Simulation summary

When lithium vanadium fluoride (LiVF6) (Fm-3m, No. 225) is calculated with DD-PBE0, the calculated direct gap Eg,dir is 8.008 eV.

We ran DFT (PBEsol) on scandium gallium aluminum nitride (ScGaAlN3) (I4mm, No. 107) and found that its calculated direct gap Eg,dir is 0.741 eV.

We ran r2SCAN meta-GGA on magnesium beryllium arsenide (MgBe2As2) (P-3m1, No. 164) and found that its calculated direct gap Eg,dir is 2.874 eV.

We ran r2SCAN+SOC on indium gallium phosphide (In3GaP4) (Pm, No. 6) and found that its calculated direct gap Eg,dir is 1.054 eV. Experiment gives In0.75Ga0.25P (P63mc) a band gap of 1.6 eV (nanostructure, 10 K, photoluminescence assigned to band-to-band emission).

When In2BP3 (I-4m2, No. 119) is calculated with DFT-LDA, the calculated direct gap Eg,dir is 0.289 eV.

When Ti2PtS3Se3 (P3m1, No. 156) (on the lattice of Sn2PtS3Se3) is calculated with HISS, the calculated direct gap Eg,dir is 1.109 eV.

We ran HSE06 hybrid DFT on CuGa2AsS2 (I-4m2, No. 119) and found that its calculated direct gap Eg,dir is 1.140 eV.

When CsKPbF6 (P3m1) (-1% biaxial strain in the (0001) plane) is calculated with DD-RSH-CAM, the calculated direct gap Eg,dir is 9.186 eV.

When cesium potassium rubidium fluoride (CsK2Rb2F5) (C2/m, No. 12) is calculated with SCAN+rVV10, the calculated direct gap Eg,dir is 6.363 eV.

We ran HSE06 hybrid DFT on Ba4PbO5 (I4) (+3% biaxial strain in the (001) plane, other dimensions held) and found that its calculated direct gap Eg,dir is 3.965 eV.

We ran DD-RSH-CAM on rubidium potassium magnesium arsenide (RbKMg2As2) (P4mm, No. 99) (on the lattice of RbKMg2P2) and found that its calculated direct gap Eg,dir is 2.413 eV.

We ran r2SCAN meta-GGA on CsSnTeS2 (P1, No. 1) and found that its calculated direct gap Eg,dir is 1.552 eV.

We ran DSH+SOC on MgCdHgZnS4 (Pm, No. 6) and found that its calculated direct gap Eg,dir is 2.865 eV.

We ran DFT-LDA on BeAg2GeS4 (I-42m, No. 121) (on the lattice of BeAg2SnS4) and found that its calculated direct gap Eg,dir is 0.388 eV.

We ran PBE0+SOC on In7P6Sb (R3m) and found that its calculated direct gap Eg,dir is 0.383 eV.

When Ba2Mg2O2SeTe (P3m1, No. 156) is calculated with HISS, the calculated direct gap Eg,dir is 3.364 eV.

We ran HSE06 hybrid DFT on Li5NCl2 (R-3m, No. 166) and found that its calculated direct gap Eg,dir is 3.243 eV.

When SiH3I (Pmn2_1, No. 31) is calculated with HSE06+D3, the calculated direct gap Eg,dir is 4.806 eV.

We ran HISS+SOC on Hf2SSe3 (P-3m1, No. 164) and found that its calculated direct gap Eg,dir is 1.518 eV. Experimentally, Hf2SSe3 (alloy, P-3m1) has a band gap of 1.35 eV (300 K, optical absorption edge).

We ran PBE0@PBE on half-Heusler LiMgSb (on the lattice of LiMgBi) and found that its calculated direct gap Eg,dir is 2.778 eV.

When PbMgSeTe (R3m, No. 160) is calculated with revPBE0, the calculated direct gap Eg,dir is 2.112 eV.

When bismuth tin oxide (Bi12SnO20) (I23, No. 197) (-3.6% uniaxial strain along [111]) is calculated with HISS, the calculated direct gap Eg,dir is 4.588 eV, the strain energy is 4.842 meV atom⁻¹ and the σ_uniaxial (tensile > 0) is -2.686 GPa.

We ran HSE06 hybrid DFT on InGaBP3 (Imm2, No. 44) and found that its calculated direct gap Eg,dir is 1.217 eV.

When Ga4Se3S (P63mc) (-2.4% biaxial strain in the (0001) plane) is calculated with revTPSS, the calculated direct gap Eg,dir is 1.870 eV.

We ran M06-SX on Ca2Al2Se5 (P-3m1) and found that its calculated direct gap Eg,dir is 2.067 eV.

We ran B1WC on magnesium phosphide (MgP) (I4/mmm, No. 139) and found that its calculated direct gap Eg,dir is 1.159 eV.

When Bi2S2Te (C2/m) (-0.75% uniaxial strain along [100]) is calculated with GLLB-SC, the calculated direct gap Eg,dir is 2.345 eV.

When CSe (Pnma, No. 62) is calculated with HSE06+D3, the calculated direct gap Eg,dir is 4.237 eV.

When LuTaN2O (Ima2, No. 46) (on the lattice of LaTaN2O) is calculated with DFT (PBEsol), the calculated direct gap Eg,dir is 1.790 eV.

When K2PbSTe (P2_1/m, No. 11) (+1.2% shear strain between [100] and [010]) is calculated with HISS+SOC, the calculated direct gap Eg,dir is 1.770 eV.

We ran DSH on silver indium chloride (AgInCl4) (I-4, No. 82) (on the lattice of NaInCl4) and found that its calculated direct gap Eg,dir is 5.996 eV.

We ran GW (G0W0 from HSE06) on CsRbHOCl (P1, No. 1) (-0.75% biaxial strain in the (001) plane) and found that its calculated direct gap Eg,dir is 6.123 eV.